Formula & Symmetry & System & experiment & Theory & Result \\
\hline
Li₂SiO₃ & Cmc2₁ & - & volume = 9.83 Å³/atom (298 K, diffraction) & r2SCAN meta-GGA & cell volume per atom 9.8 A^3/atom \\
CsCl-type AlIr & - & - & - & WC & calculated VBM–CBM gap 0.00 eV \\
GeSi3O8 & Cmmm & - & - & rigid-ion Morse (force field) & cell volume per atom 8.6 A^3/atom \\
SiGe₅N₈ & Pm & uniaxial strain ∥ [001]: +1.5%, transverse dimensions constant & - & r2SCAN+D3(BJ)-ATM & energy difference ΔE with respect to the unstrained lattice 2.799 meV per atom; uniaxial stress (tension positive) 4.995 GPa \\
rock-salt PbS & - & initialized in the R3m phase & formation enthalpy = -98.3 kJ/mol (rocksalt, 300 K) & PET-MAD-S 1.6 (machine-learned potential) & E_f -0.71 eV/atom \\
TaSi4C5 & P3m1 & - & - & r2SCAN meta-GGA & density of states within about 0.2 eV of the Fermi energy 0.256 states/eV per atom \\
W & Im-3m & - & volume = 15.85 Å³/atom (diffraction) & SevenNet-0 (machine-learned potential) & cell volume per atom 16.2 A^3/atom \\
Sn₂TiHfO₈ & P3m1 & - & - & DFT (PBE) & unit-cell edge length a 6.230 angstrom; cell parameter along the c axis 10.20 angstrom; mass density 2.866 g/cm3; ⟨dNN⟩ 1.883 angstrom; shortest Hf–neighbor distance in the first coordination shell 1.924 angstrom; maximum first-shell Hf–neighbour separation r_max 1.942 angstrom \\
Sn3GeO8 & Pmmm & +2.25% shear strain between [001] and [010] & - & revPBE+D3 & average electron effective mass 0.23 mₑ \\
In2PAs & Cm & - & - & MACE-MPA-0 (machine-learned potential) & cell volume per atom 28.1 A^3/atom \\
CSn2N4 & Pm & - & - & r2SCAN meta-GGA & average electron effective mass 0.18 mₑ \\
cubic perovskite AlBiO₃ & - & - & - & DFT-LDA & ΔE (vs. R3c phase) 26.51 meV per atom \\
NbTaLi₂O₆ & C2 & biaxial ε∥ = -1%, (100) plane & - & HSE06@PBE & calculated lowest direct bandgap 5.660 eV \\
1T-PtSe₂ & - & (0001) biaxial strain, ε∥ = +1.5%, ε⊥ = 0 & PtSe2 (1T, P-3m1): band gap = 0.62 eV (film, bilayer, scanning tunneling spectroscopy) & r2SCAN meta-GGA & calculated VBM–CBM gap 0.00 eV \\
Hf5Nb3N8 & P2/m & -0.5% uniaxial strain along [100] & - & revPBE & density of states within about 0.4 eV of the Fermi energy 0.317 states/eV per atom \\
α-quartz SiO₂ & P3₂21 & uniaxial [11̄00] strain of -3% & - & Tersoff (force field) & energy difference ΔE with respect to the unstrained lattice 3.026 meV per atom; uniaxial stress (tension positive) -2.289 GPa \\